Computed values

Ti2V2C3 (R3m), (0001) biaxial strain, ε = -2% | DFT (r2SCAN) | strain normal to the (0001) plane 1.141 %
W3AgO8 (C2/m) | MACE-MPA-0 (machine-learned potential) | volume 27.4 Å³ per atom
Mg2SnCdSe4 (C2/m), (010) biaxial strain, ε = -1.5% | hybrid DFT (HSE06) | theoretical smallest direct gap 2.144 eV | energy relative to the unstrained cell 3.907 meV/atom | mean in-plane stress, positive in tension -1.802 GPa
IrCu4Al5 (C2/m) | DFT (r2SCAN) | bulk modulus 140 GPa
FeRh2In (P4/mmm), up-up-down spin configuration | DFT-PBEsol | mean distance to the nearest neighbour 2.672 Å
Pt2Ni3Pb4 (P3m1), (0001) biaxial strain, ε = -0.75% | hybrid DFT (HSE06) | density of states within about 0.2 eV of the Fermi level 0.370 states/eV per atom | energy relative to the unstrained cell 1.482 meV/atom | mean in-plane stress, positive in tension -1.679 GPa
Ti6RuTeSe (P-6) | DFT (r2SCAN) | energy of formation -0.60 eV per atom
FePd4Ni4 (C2/m), (100) biaxial strain, ε = -1% | DFT-PBEsol | lattice constant a 8.177 Å | lattice constant b 3.694 Å | lattice constant c 7.690 Å | density 10.69 g/cm³ | mean distance to the nearest neighbour 2.522 Å | shortest distance from Fe to its first shell of neighbours 2.551 Å
InB5N3P3 (Cm) | DFT (r2SCAN) | energy of formation -0.36 eV per atom
NaCaTlGe (F-43m) | mBJ (remark: doubtful: the gap is so narrow that the bands may be inverted) | mean electron mass 0.12 electron masses
NiAs-type PtSn, (11-20) biaxial strain, ε = +1.5% | PET-OMat-S (machine-learned potential) | energy relative to the unstrained cell 4.644 meV/atom | mean in-plane stress, positive in tension 2.275 GPa
BaMnAs (P4/nmm), pressure: 4.5 GPa | PBEsol+SOC | net moment 0.63 μB per atom
copper aluminum ditelluride (Pmn21) | DFT-PBEsol | energy of formation -0.23 eV per atom
MgTiFe4 (F-43m), +1% uniaxial strain along [111] | DFT-PBEsol (remark: doubtful) | volume 12.4 Å³ per atom
Hf2Pb2C (R-3m) | DFT (r2SCAN) (remark: without LO-TO splitting) | top optical phonon 574 cm⁻¹
Ca2Cu3PdGe2P2 (C2), (001) biaxial strain, ε = +1.6% | DFT (r2SCAN) | volume 16.9 Å³ per atom
Ag3AuS2 (R32) | DFT (LDA) | hole mass (harmonic mean over directions) 0.738 m_e
TiNi5 (C2/m) | PET-OMat-S (machine-learned potential) | volume 11.4 Å³ per atom
Cu2GaAlSe4 (Aem2), +2.4% biaxial strain in the (001) plane | SG4 | energy relative to the unstrained cell 5.406 meV/atom | mean in-plane stress, positive in tension 1.685 GPa
Ti2SiC MAX phase | PET-OMAD-S (machine-learned potential) | volume 12.6 Å³ per atom
Ti2Pd7 (C2/m) | EAM (force field) | bulk modulus 159 GPa
SnSSe (Ima2), Ima2-type order, 57% pairs of dissimilar atoms | HSE06+D3(BJ) | theoretical band gap 2.65 eV [experiment: SnSSe (alloy, P-3m1): band gap = 1.59 eV (nanostructure, diffuse reflectance)]
TiCu3 (Pm-3m) | HSE03 | net moment 0.64 μB per atom
InGa3Al4As8 (C2) | PET-MAD-S 1.6 (machine-learned potential) | shear modulus (Hill average) 37.47 GPa | Young's modulus (Hill average) 94.39 GPa | Poisson's ratio (Hill average) 0.260 | Vickers hardness (empirical estimate) 5.658 GPa | longitudinal speed of sound in a polycrystal 5.037 km/s | transverse speed of sound in a polycrystal 2.871 km/s